| compound | symmetry | system | method | remark | calculated energy gap [eV] | measured |
|---|---|---|---|---|---|---|
| SbAsAg₂Se₄ | P2/m, no. 10 | - | PBEsol | - | 0.0 | - |
| In₂ZnSe₄ | P3m1, no. 156 | isolated sheet, 1 ML | r2SCAN+D3(BJ) | - | 0.0 | bulk In2ZnSe4 (I-4): band gap = 1.82 eV |
| ZnMgSi₂O₆ | C2/c, no. 15 | (001)-oriented surface, 5.0 Å thin film | HSE06 | - | 4.6 | - |
| InGa3TeSe2S | Pm | - | evGW0@r2SCAN | - | 1.8 | - |
| HfS₂ | R3̄m, no. 166 | - | HSE06+D3 | - | 1.9 | HfS2 (P-3m1): band gap = 1.9 eV |
| anti-Ruddlesden–Popper Ca4As2O | I4/mmm | - | HSE06 | - | 2.0 | - |
| Sc₃CP | Cmcm, no. 63 | (110)-oriented surface, 6.6 Å thin film | HSE03 | - | 0.0 | - |
| ordered Cd₀.₇₅Hg₀.₂₅Se | Amm2, no. 38 | - | HSE06 | - | 1.0 | - |
| KHSeO₃ | P1̄, no. 2 | - | HSE06 | - | 5.8 | - |
| Sc₄BBrCl₄ | C2/m, no. 12 | (010)-oriented surface, 7.1 Å thin film | HSEsol | doubtful | 0.3 | - |
| Rb3Ag3As2 | R-3m | - | DSH | - | 2.3 | - |
| NiHf₄Ge | I422, no. 97 | - | PBEsol | - | 0.0 | - |
| AlYN₂ | Pna2₁, no. 33 | - | sX-LDA | - | 3.2 | - |
| ordered Hf₀.₆Zr₀.₄C | I4/mmm, no. 139 | (110)-oriented surface, 6.9 Å thin film | r2SCAN | - | 0.0 | - |
| Cu₂SrO₃ | P2/m, no. 10 | - | MVS | - | 0.0 | - |
| MoPtPd | Imm2 | - | r2SCAN+SOC | - | 0.0 | - |
| Ti2Nb2CN3 | C2/m | - | HSE06 | - | 0.0 | - |
| La8Zn | I4/mmm | (110) surface, 7.5 Å film | r2SCAN+SOC | - | 0.0 | - |
| Ni2InSnBi2 | P42/mcm | - | HSE06 | - | 0.0 | - |
| CdHg2SSe2 | Cmc21 | - | PBEsol | - | 0.0 | - |
| Al₂Ag₂Mg | P1̄, no. 2 | - | rSCAN | - | 0.0 | - |
| Ga₂Ca₃Ge₂ | Immm, no. 71 | - | LDA | - | 0.0 | - |
| BiYO₄ | P2/c, no. 13 | - | HSE06 | doubtful: this method may have relaxed the cell to another structure than the given one | 2.5 | - |
| Al₂CaSe₄ | I422, no. 97 | (100)-oriented surface, 11.2 Å thin film | PBEsol | - | 2.8 | - |